Computed values

PET-OMAD-S+D3(BJ) (machine-learned potential) gives GaAlO3 (R32) a volume of 9.0 Å³ per atom. PBEsol gives CaF2-type cobalt disilicide (biaxially strained by +1.5% in the (001) plane) a volume of 12.6 Å³ per atom. When unstrained CoSi2 (Fm-3m) is measured, the volume is 12.87 Å³/atom (diffraction). GFN1-xTB (tight binding) predicts that WMoS3Se (P3m1) (biaxially strained by -0.5% in the (0001) plane) has a volume of 17.6 Å³ per atom. PBEsol gives Sc2NbVGa4Sb4 (C222) a volume of 18.9 Å³ per atom. SevenNet-l3i5 (machine-learned potential) gives SnSi3C2Ge2 (Cm) (remark: doubtful: it relaxed to a cell whose proportions differ from the given one's by over 8%) a volume of 17.0 Å³ per atom. PBE predicts that Ba3Ca (Pm-3m) has a volume of 58.8 Å³ per atom. PET-OMat-S (machine-learned potential) gives Co2NiAl (I4/mmm) a volume of 11.3 Å³ per atom. PBE+D3(BJ) predicts that HfMo2ReS8 (P3m1) (-4.5% uniaxial strain along [0001]) has a volume of 17.5 Å³ per atom. PBE predicts that NbV2WSi8 (Pmmm) has a volume of 13.5 Å³ per atom. PBE+D3(BJ) predicts that BiSbS3 (Cm) has a volume of 24.2 Å³ per atom. LDA gives In3AlGa2S3Se3 (Cm) a volume of 24.3 Å³ per atom. PBEsol+D3 gives AlGaSb2 (P-4m2) a volume of 28.4 Å³ per atom. PBEsol gives InGaO3 (R32) (+0.5% biaxial strain in the (0001) plane) a volume of 11.3 Å³ per atom. Experimentally, unstrained InGaO3 (P63/mmc) has a volume of 11.42 Å³/atom (diffraction). PBE+D3(BJ) predicts that WZrS2Te2 (P-6m2) has a volume of 22.7 Å³ per atom. r2SCAN gives BiRuO3 (R3m) a volume of 13.1 Å³ per atom. PET-OMAD-S (machine-learned potential) gives TiTaC2 (C2/m) (+1.5% uniaxial strain along [001]) a volume of 10.5 Å³ per atom. PBEsol predicts that L10 PdPt (P4/mmm) has a volume of 14.7 Å³ per atom. PBE predicts that HfZrS2Se2 (C2) (C2 ordered phase, 67% dissimilar pairs) has a volume of 32.7 Å³ per atom. r2SCAN predicts that MgZn4S5 (R3m) (biaxially strained by -1.5% in the (0001) plane) has a volume of 19.8 Å³ per atom. PBEsol gives Mg2Co3Cu3C2 (P-4m2) a volume of 11.0 Å³ per atom. PBEsol predicts that Ba4Bi3 (I-43d) has a volume of 41.1 Å³ per atom. In the lab, it shows a volume of 41.94 Å³/atom (diffraction). r2SCAN+rVV10 predicts that chromous bromide (CrBr2) (C2/m) (remark: not the ground state) has a volume of 26.7 Å³ per atom. PBEsol predicts that B1 manganous oxide (remark: not the ground state) has a volume of 10.2 Å³ per atom. As measured, it has a volume of 10.96 Å³/atom (diffraction). SCAN gives rock-salt YSe (Fm-3m) a volume of 23.8 Å³ per atom. When YSe (Fm-3m) is measured, the volume is 23.19 Å³/atom (diffraction).